Compound  Symmetry  Case  Method  Result  experimental value
Pb3CdTe4  Cmmm  Li substituting for Pb (site 2 of 2), 1 in 12  PBEsol  lattice constant a 8.943 Å; lattice constant b 12.62 Å; lattice constant c 4.436 Å; mean distance from the doped site to its 6 nearest neighbours 3.182 Å; change in volume per atom -1.391 %  -
SrCaAg2As2  P-3m1  -  r²SCAN  lattice constant a 4.500 Å; lattice constant c 8.062 Å; density 5.794 g/cm³; mean distance to the nearest neighbour 2.820 Å; shortest distance between two atoms 2.599 Å  -
cubic TiMo<sub>2</sub>Al  F-43m  -  r²SCAN  lattice constant a 6.284 Å  -
rhombohedral AgAsO<sub>3</sub>  R-3  Li<sub>Ag</sub> center, 1/8 substitution  r²SCAN  lattice constant a 4.893 Å; lattice constant c 17.14 Å; mean distance from the doped site to its 3 nearest neighbours 1.908 Å; change in volume per atom -0.608 %  -
rhombohedral Y<sub>3</sub>Sc<sub>4</sub>N<sub>7</sub>  R-3m  Ti<sub>Y</sub> center (site 1 of 2), 1/9 substitution  r²SCAN  lattice constant a 3.282 Å; lattice constant c 56.21 Å; mean distance from the doped site to its 6 nearest neighbours 2.202 Å; change in volume per atom -2.201 %  -
ramsdellite TiO2  Pnma  Sb substituting for Ti, 6.25% Sb  r²SCAN  lattice constant a 9.475 Å; lattice constant b 2.976 Å; lattice constant c 4.890 Å; mean distance from the doped site to its 6 nearest neighbours 1.993 Å; change in volume per atom 1.372 %  -
orthorhombic Au<sub>2</sub>Ag  Cmcm  -  r²SCAN  lattice constant a 4.137 Å; lattice constant b 12.26 Å; lattice constant c 4.125 Å  -
α-SrSiO3  C2/c  Br substituting for O (site 4 of 5), 1 in 18  HSE06  lattice constant a 12.85 Å; lattice constant b 7.304 Å; lattice constant c 11.40 Å; mean distance from the doped site to its nearest neighbour 2.678 Å; change in volume per atom 8.166 %  -
tetragonal CrPt<sub>2</sub>Ni  P4/mmm  W<sub>Cr</sub> center, 25% W doping  r²SCAN  lattice constant a 3.844 Å; lattice constant c 3.743 Å; mean distance from the doped site to its 12 nearest neighbours 2.673 Å; change in volume per atom 1.199 %  -
monoclinic Ca<sub>3</sub>Zn<sub>2</sub>Ga<sub>9</sub>  C2/m  -  r²SCAN  lattice constant a 13.39 Å; lattice constant b 9.790 Å; lattice constant c 4.291 Å  -
tetragonal Sr<sub>6</sub>NbO<sub>8</sub>  I4/mmm  Cl<sub>O</sub> center (6-fold site), 1/16 substitution  r²SCAN  lattice constant a 7.240 Å; lattice constant c 10.24 Å; mean distance from the doped site to its 6 nearest neighbours 2.725 Å; change in volume per atom 3.856 %  -
hexagonal CaAu<sub>2</sub>Al  P6<sub>3</sub>/mmc  La<sub>Ca</sub> center, 1/8 substitution  r²SCAN  lattice constant a 4.465 Å; lattice constant c 9.776 Å; mean distance from the doped site to its 8 nearest neighbours 3.173 Å; change in volume per atom 1.492 %  -
tetragonal Li<sub>4</sub>OBr<sub>2</sub>  I4/mmm  Zn<sub>Li</sub> center (10-fold site), 1/36 substitution  HSE06  lattice constant a 3.922 Å; lattice constant c 13.98 Å; mean distance from the doped site to its 2 nearest neighbours 2.099 Å; change in volume per atom 2.162 %  -
FrNa2Cu3P2  R-3m  -  HSE06  lattice constant a 5.294 Å; lattice constant c 23.93 Å; density 4.473 g/cm³; mean distance to the nearest neighbour 2.659 Å; mean distance from Cu to its 2 nearest neighbours 2.265 Å  -
fluorite-type PtIn<sub>2</sub>  -  Co<sub>In</sub> center, 1/16 substitution  r²SCAN  lattice constant a 6.371 Å; mean distance from the doped site to its 4 nearest neighbours 2.698 Å; change in volume per atom -1.516 %  -
R-phase BiFeO<sub>3</sub>  -  Zn<sub>Bi</sub> center, 1/6 substitution  r²SCAN  lattice constant a 5.483 Å; lattice constant c 13.75 Å; mean distance from the doped site to its 6 nearest neighbours 2.211 Å; change in volume per atom -4.204 %  -
hexagonal Ti<sub>2</sub>AlN  P6<sub>3</sub>/mmc  As<sub>Al</sub> center, 1/8 substitution  r²SCAN  lattice constant a 2.977 Å; lattice constant c 13.53 Å; mean distance from the doped site to its 12 nearest neighbours 2.873 Å; change in volume per atom -0.679 %  -
hexagonal Au<sub>2</sub>Zn<sub>3</sub>Sn<sub>2</sub>  P6<sub>3</sub>/mmc  -  r²SCAN  lattice constant a 4.488 Å; lattice constant c 15.90 Å  -
tetragonal Ba<sub>3</sub>Fe<sub>2</sub>SnO<sub>9</sub>  P4/mmm  -  r²SCAN  lattice constant a 4.024 Å; lattice constant c 11.95 Å  -
cristobalite-like GeSe2  I-42d  -  PBEsol  lattice constant a 5.791 Å; lattice constant c 9.604 Å  a = 5.731, c = 9.691 Å (powder X-ray diffraction)
Ca2In3  Fdd2  Zn substituting for In (site 1 of 2), 1 in 18  r²SCAN  lattice constant a 10.94 Å; lattice constant b 16.00 Å; lattice constant c 6.411 Å; mean distance from the doped site to its 10 nearest neighbours 3.237 Å; change in volume per atom -0.910 %  -
hexagonal Ti<sub>4</sub>CrAlC<sub>2</sub>  P-6m2  Mg<sub>Ti</sub> center (site 1 of 2), 25% Mg doping  r²SCAN  lattice constant a 3.084 Å; lattice constant c 14.03 Å; mean distance from the doped site to its 3 nearest neighbours 2.281 Å; change in volume per atom 5.703 %  -
Fe4Ni5  Immm  -  PBEsol  lattice constant a 2.522 Å; lattice constant b 8.803 Å; lattice constant c 8.810 Å; density 8.775 g/cm³; mean distance to the nearest neighbour 2.410 Å; shortest distance between two atoms 2.345 Å  -
IrO2  P42/mnm  Lu substituting for Ir, 1 in 8  PBEsol  lattice constant a 4.536 Å; lattice constant c 3.177 Å; mean distance from the doped site to its 6 nearest neighbours 2.111 Å; change in volume per atom 3.638 %  -